Formula & Space group & System & observed & Method & Calculated max. energy gap near EF [eV] & Calculated energy gap between occupied and unoccupied states [eV] \\
\hline
willemite-II Si3N4 & I-43d, No. 220 & - & Si3N4 (amorphous): band gap = 5.0 eV (stoichiometric) & WC & 3.900 & 3.900 \\
alpha-quartz SiO2 & - & - & band gap = 9.0 eV (quartz, approximate) & PBEsol & 5.744 & 5.744 \\
SrCeO3 & P3m1 & neutral O vacancy (9-fold site), 45-atom cell & - & PBE & 2.056 & 0.000 \\
GeSiO4 & Pc, No. 7 & neutral Si-site vacancy, 24-site supercell & - & PBEsol & 2.289 & 1.199 \\
Rb2MgCaF6 & Fm-3m, No. 225 & neutral Mg self-interstitial, 30-site supercell & - & HSE06@PBE & 6.353 & 2.172 \\
Sn2S3Se & Ima2, No. 46 & Sn-site Al (next to 5 S and 1 Se), substituted fraction x = 1/8 & - & LAK & 1.075 & 0.000 \\
Ga3InO6 & R3, No. 146 & Ga-site Mg (site 1 of 3), substituted fraction x = 1/12 & In0.5Ga1.5O3 (alloy, monoclinic beta-Ga2O3 type (dominant), C2/m): band gap = 4.55 eV (film) & PBEsol & 2.274 & 0.000 \\
Mg3ZnO4 & Pmm2 & Li substituting for Zn, under +0.75% of biaxial strain in the (010) plane ({0001} on the underlying hexagonal axes), 1 in 4 & - & r²SCAN0 & 3.925 & 0.000 \\